First-principles data

Within mTASK, CdHg2Zn2Te5 (space group R3m, no. 160) is found to have a calculated Eg of 0.8 eV.
Within HSE12, rock-salt magnesium selenide (space group Fm-3m, no. 225) is found to have a calculated Eg of 2.9 eV. Measurements on MgSe (zincblende, F-43m) find a band gap of 4.0 eV.
SrOs2O6 (space group P-31m, no. 162) was studied in HSE12, where its calculated Eg equals 0.3 eV.
Within RS-DDH, Si3GeC6 (space group Cm, no. 8) (biaxially strained by +1.5% in the (100) plane, cell otherwise fixed) is found to have a calculated Eg of 1.3 eV.
ZnCd4SSe4 (space group Imm2, no. 44) was studied in PBEsol, where its calculated Eg equals 0.6 eV.
SiGe (space group Fmmm, no. 69) (under 1 GPa pressure) was studied in PBEsol, where its calculated Eg equals 0.0 eV. Experimentally, Si0.5Ge0.5 (alloy, amorphous) has an optical gap of 1.45 eV (film, hydrogenated a-Si,Ge:H, about 50 at.% Ge, glow discharge, Tauc plot).
La2Ru2Zn (space group Immm, no. 71) was studied in LDA (VWN), where its calculated Eg equals 0.0 eV.
Within DD-r2SCANH, wurtzite gallium nitride (space group P6_3mc, no. 186) (biaxially strained by +1% in the (10-10) plane) is found to have a calculated Eg of 3.3 eV. Experimentally, unstrained GaN (2H, P63mc) has a band gap of 3.39 eV (300 K).
ScInN2 (space group C2/m, no. 12) (+2.4% strain along the [001] axis, no transverse cell relaxation) was studied in HSE06, where its calculated Eg equals 2.5 eV.
T′-La2CuO4 (space group I4/mmm) (-2.25% biaxial strain in the (100) plane) was studied in r2SCAN, where its calculated Eg equals 0.0 eV.
Within HSEsol, Al5P4Sb (space group R3m, no. 160) (biaxially strained by +1% in the (0001) plane) is found to have a calculated Eg of 0.6 eV.
Within r2SCAN, Zr3Pd4As4 (space group I-42m, no. 121) is found to have a calculated Eg of 0.6 eV.
CuHg2AlSe4 (space group I-42m) was studied in r2SCANh, where its calculated Eg equals 0.8 eV.
Zr3PdAl3Si2 (space group P-62m) was studied in vdW-DF3-opt1, where its calculated Eg equals 0.0 eV.
Within B3PW91, CsY2TlS4 (space group P-6m2, no. 187) (constrained to the CsY2TlSe4 lattice) is found to have a calculated Eg of 3.1 eV.
Within HSE06, NaIrTe2 (space group P6_3/mmc, no. 194) (biaxially strained by -0.75% in the (0001) plane) is found to have a calculated Eg of 1.1 eV.
1T-hafnium diselenide (space group P-3m1, no. 164) (under 2 GPa pressure) was studied in r2SCAN0, where its calculated Eg equals 1.7 eV. As measured, HfSe2 (P-3m1) at ambient pressure has a band gap of 1.1 eV.
LaHgHfSb3 (space group P2_1/m, no. 11) was studied in PBEsol, where its calculated Eg equals 0.0 eV.
CaMgSc4In6 (space group C2/m) was studied in HISS, where its calculated Eg equals 0.0 eV.
Within optB86b-vdW, Hf2Mn3Fe (space group R-3m, no. 166) (under uniaxial strain of -1% in the [0001] direction) is found to have a calculated Eg of 0.0 eV.
Within HSE06, Mo2Ru4AgAl (space group R-3m, no. 166) (under uniaxial strain of -3.6% in the [0001] direction) is found to have a calculated Eg of 0.0 eV.
NiAs-type magnesium sulfide was studied in r2SCAN0, where its calculated Eg equals 5.6 eV.
Cd5STe4 (space group I-4) (+2.25% shear strain between [001] and [110]) was studied in DD-PBE0, where its calculated Eg equals 1.2 eV.
CdHgZnSe3 (space group Imm2, no. 44) was studied in RS-DDH, where its calculated Eg equals 1.0 eV.
Al2InGaN4 (space group Amm2, no. 38) was studied in r2SCAN+D3(BJ)-ATM, where its calculated Eg equals 2.2 eV.
Cl (space group P21/c) (at 1.5 GPa) was studied in TASK, where its calculated Eg equals 2.7 eV.
Within r2SCAN, RuAg3 (space group P-6m2, no. 187) is found to have a calculated Eg of 0.0 eV.
Y2SiSe (space group P4/mmm, no. 123) was studied in HSEsol, where its calculated Eg equals 0.0 eV.
Within SCAN+rVV10, Tl7InS4 (space group P3m1) is found to have a calculated Eg of 0.3 eV.
V2CuSi (space group P4/mmm, no. 123) (constrained to the V2CuAl lattice) was studied in LDA (VWN), where its calculated Eg equals 0.0 eV.
Within HSE06, GeSc2SeTe3 (space group R3m, no. 160) (remark: doubtful) is found to have a calculated Eg of 0.2 eV.
Within revTPSS, GaAl2N2Sb (space group I-4m2, no. 119) (constrained to the GaAl2N2As lattice) is found to have a calculated Eg of 0.0 eV.